TiTa₃B₂N₂ (space group Amm2, orthorhombic) was studied in DFT-r2SCAN, where its formation enthalpy equals -1.2 eV per atom.
Within DFT-r2SCAN, ordered Cs₀.₂Rb₀.₆Na₀.₂Au (space group P4mm, tetragonal) is found to have a formation enthalpy of -0.3 eV per atom.
In experiments on Zr5Pb3 (P63/mcm), the formation enthalpy is -404 kJ/mol (give or take 0.032, by direct synthesis calorimetry). Within DFT-r2SCAN, Zr5Pb3 (space group P63/mcm) is found to have a formation enthalpy of -0.4 eV per atom.
Within DFT-PBE, TiMnIr2 (space group Fm-3m) is found to have a formation enthalpy of -0.5 eV per atom.
Within r2SCAN+U, MnPd₂F₆ (space group Pbcn, orthorhombic) is found to have a formation enthalpy of -1.9 eV per atom.
Within DFT-PBE, β-Mn₂V₂O₇ is found to have a formation enthalpy of -2.1 eV per atom.
Within DFT-r2SCAN, Mo₂NH (space group I4₁/amd, tetragonal) is found to have a formation enthalpy of -0.2 eV per atom.
Within DFT-r2SCAN, Gd₂Ta₁₁Os₇ (space group P2/m, monoclinic) is found to have a formation enthalpy of -0.3 eV per atom.
BaFeNiAs2 (space group I-4m2) (no spin) was studied in DFT-r2SCAN, where its formation enthalpy equals -0.6 eV per atom.
Within DFT-PBE, Sr₂FeO₃Cl (space group P4/nmm, tetragonal) is found to have a formation enthalpy of -2.3 eV per atom.
CsCl-type MgRh (space group Pm3̄m, cubic) was studied in DFT-PBE, where its formation enthalpy equals -0.4 eV per atom.
Co₂OI₂ (space group I4/mmm, tetragonal) was studied in r2SCAN+U+rVV10, where its formation enthalpy equals -0.5 eV per atom.
MnFeF₄ (space group P2/m, monoclinic) was studied in r2SCAN+U, where its formation enthalpy equals -2.7 eV per atom.
Sc3Co4Si4 (space group Immm) (no spin) was studied in DFT-r2SCAN, where its formation enthalpy equals -0.7 eV per atom.
Within r2SCAN+rVV10, Sr₂RhSbO₆ (space group P2₁/c, monoclinic) is found to have a formation enthalpy of -2.2 eV per atom.
Within DFT-PBE, K5Mn6Sb6 (space group Cmm2) is found to have a formation enthalpy of -0.2 eV per atom.
Within DFT-r2SCAN, CsRbPt (space group Pnma) is found to have a formation enthalpy of -0.1 eV per atom.
KTaSe₃ (space group P2₁, monoclinic) was studied in DFT-r2SCAN, where its formation enthalpy equals -1.1 eV per atom.
Within DFT-PBE, Co₂VAl (space group Fm3̄m, cubic) is found to have a formation enthalpy of -0.4 eV per atom.
Within DFT-PBE, CoFe₃O₆ (space group R3, rhombohedral) is found to have a formation enthalpy of -1.2 eV per atom.
Ca2MoCl6 (space group Pmma) was studied in r2SCAN+U+rVV10, where its formation enthalpy equals -2.1 eV per atom.
Mn₂FeO₆ (space group P1, triclinic) was studied in r2SCAN+U, where its formation enthalpy equals -1.6 eV per atom.
Within DFT-r2SCAN, PaNi₂B₂ (space group C2/c, monoclinic) is found to have a formation enthalpy of -0.5 eV per atom.
LaThO2N (space group P3m1) was studied in DFT-r2SCAN, where its formation enthalpy equals -3.1 eV per atom.